First-principles data

Task: estimate the HSE06@PBE result for O2Si (Ima2) (+1.6% biaxial strain in the (001) plane).
Answer: theoretical smallest valence-to-conduction band gap at the same k-point 7.423 eV
When unstrained O2Si (P42/mnm) is measured, the optical gap is 8.75 eV (single crystal, 290 K, optical absorption threshold).

Task: estimate the GFN1-xTB (tight binding) result for ordered Ge0.125Si0.875 (R3m) (+3% uniaxial strain along [0001], other dimensions held).
Answer: theoretical smallest valence-to-conduction band gap at the same k-point 0.968 eV

Q: What does HSE06@PBE give for Ca2N2Zn (I4/mmm) (+0.8% biaxial strain in the (001) plane)?
A: The theoretical smallest valence-to-conduction band gap at the same k-point is 2.052 eV.
In the lab, unstrained Ca2N2Zn (crystalline Ca2N2Zn, I4/mmm) shows a smallest direct gap of 1.9 eV (powder).

Task: estimate the hybrid DFT (HSE06) result for Ge2O8PbSi (Pmmm) (on the lattice of SnGe2SiO8).
Answer: theoretical smallest valence-to-conduction band gap at the same k-point 2.295 eV

Task: estimate the HSEsol result for cubic perovskite HfO3Pb.
Answer: theoretical smallest valence-to-conduction band gap at the same k-point 3.408 eV
When HfO3Pb (perovskite, Pbam) is measured, the band gap is 3.4 eV (optical measurement).

Task: estimate the DFT (PBEsol) result for antifluorite Li2Te (Fm-3m).
Answer: theoretical smallest valence-to-conduction band gap at the same k-point 3.131 eV

Task: estimate the hybrid DFT (HSE06) result for ordered GeS0.5Te0.5 (Cm) (-1.2% uniaxial strain along [100]).
Answer: theoretical smallest valence-to-conduction band gap at the same k-point 0.948 eV

Task: estimate the GW (G0W0 from PBE) result for cubic CdF3K (at 12 GPa).
Answer: theoretical smallest valence-to-conduction band gap at the same k-point 9.016 eV

Q: What does PBE0 give for TiSi2O6 (C2) (-3.6% uniaxial strain along [010])?
A: The theoretical smallest valence-to-conduction band gap at the same k-point is 6.726 eV.

Q: What does DFT (PBE) give for LiRbSe (F-43m)?
A: The theoretical smallest valence-to-conduction band gap at the same k-point is 2.130 eV.

Q: What does rVV10 give for WCr3O12 (Pm)?
A: The theoretical smallest valence-to-conduction band gap at the same k-point is 1.335 eV.

Task: estimate the PBE0 result for ordered Ge0.25Si0.75 (P3m1) (-1.2% biaxial strain in the (0001) plane).
Answer: theoretical smallest valence-to-conduction band gap at the same k-point 2.266 eV

Task: estimate the hybrid DFT (HSE06) result for tetragonal HfO2.
Answer: theoretical smallest valence-to-conduction band gap at the same k-point 6.476 eV
Measurements on HfO2 (monoclinic, P21/c) find a smallest direct gap of 5.61 eV (powder, 300 K, diffuse reflectance).

Task: estimate the GLLB-SC result for Al2GaInP4 (P-42m) (-3.6% uniaxial strain along [001]).
Answer: theoretical smallest valence-to-conduction band gap at the same k-point 2.613 eV

Q: What does DFT (PBE) give for ordered Ti0.25Zr0.75O2 (Amm2) (on the lattice of HfZr3O8)?
A: The theoretical smallest valence-to-conduction band gap at the same k-point is 2.751 eV.

Task: estimate the RPBE+D3 result for Ga4Al2P5Sb (Pm).
Answer: theoretical smallest valence-to-conduction band gap at the same k-point 0.672 eV

Q: What does r²SCANh give for H2TeO3 (P1) (at 10 GPa)?
A: The theoretical smallest valence-to-conduction band gap at the same k-point is 4.700 eV.

Task: estimate the PBE0 result for beta-Si3N4 (P63/m).
Answer: theoretical smallest valence-to-conduction band gap at the same k-point 6.653 eV
Measurements on Si3N4 (γ, spinel, Fd-3m) find a band gap of 5.05 eV (direct).

Q: What does PBE0 give for ordered Hf0.75Zr0.25O2 (Amm2)?
A: The theoretical smallest valence-to-conduction band gap at the same k-point is 6.959 eV.

Task: estimate the PBE+D3(BJ) result for Al3B3N4P2 (Amm2).
Answer: theoretical smallest valence-to-conduction band gap at the same k-point 1.282 eV

Task: estimate the HSE06@PBE result for Al2GaInN4 (P-42m) (+4.5% shear strain between [110] and [001]).
Answer: theoretical smallest valence-to-conduction band gap at the same k-point 3.055 eV

Task: estimate the DFT (r2SCAN) result for O8Te2Zr (P-3m1).
Answer: theoretical smallest valence-to-conduction band gap at the same k-point 3.197 eV

Task: estimate the HSE06@PBE result for CdCl6Mg2 (C2/m).
Answer: theoretical smallest valence-to-conduction band gap at the same k-point 5.510 eV

Task: estimate the PBE0 result for B1 NSc (+3% biaxial strain in the (111) plane) (remark: doubtful: the step to a band edge, which was taken from another method's bands, may not hold here).
Answer: theoretical smallest valence-to-conduction band gap at the same k-point 2.602 eV
When unstrained NSc (rock-salt, Fm-3m) is measured, the smallest direct gap is 2.1 eV.

Q: What does GW (G0W0 from PBE) give for WZ AsGa?
A: The theoretical smallest valence-to-conduction band gap at the same k-point is 0.963 eV.
Experimentally, AsGa (cubic, F-43m) has a band gap of 1.35 eV.

Q: What does DFT (PBEsol) give for Al2O4Zn spinel?
A: The theoretical smallest valence-to-conduction band gap at the same k-point is 3.754 eV.

Q: What does HSE06@PBE give for wurtzite TeZn (P6_3mc) (-1% uniaxial strain along [0001])?
A: The theoretical smallest valence-to-conduction band gap at the same k-point is 2.302 eV.
Experimentally, TeZn (P63mc) has a band gap of 2.3 eV (nanostructure, micro-photoluminescence of single nanowires at room temperature).

Task: estimate the HSE06+D3(BJ)-ATM result for BiC2Nb (P6_3mc) (at 2 GPa).
Answer: theoretical smallest valence-to-conduction band gap at the same k-point 1.272 eV

Q: What does HSE06@PBE give for a sheet of InSbTe3?
A: The theoretical smallest valence-to-conduction band gap at the same k-point is 1.388 eV.

Q: What does DFT (PBEsol) give for In3AlN4 (Pm) (-1% uniaxial strain along [100])?
A: The theoretical smallest valence-to-conduction band gap at the same k-point is 0.407 eV.

Task: estimate the HSE06@PBE result for NbO5Ta (Cmcm) (at 4 GPa).
Answer: theoretical smallest valence-to-conduction band gap at the same k-point 3.451 eV

Q: What does TPSS give for AlBaF2O3P (P-62c)?
A: The theoretical smallest valence-to-conduction band gap at the same k-point is 0.546 eV.